When ordered Mg0.5Zn0.5O (space group Pmc21, orthorhombic) is calculated with HSE06 hybrid DFT, the theoretical smallest direct gap is 3.86 eV. Experimentally, Mg0.5Zn0.5O (alloy, P63mc) has a band gap of 4.5 eV (film). When Zr3CdC2Te (space group P3m1, trigonal) is calculated with r2SCAN meta-GGA, the formation energy per atom is -0.8 eV per atom.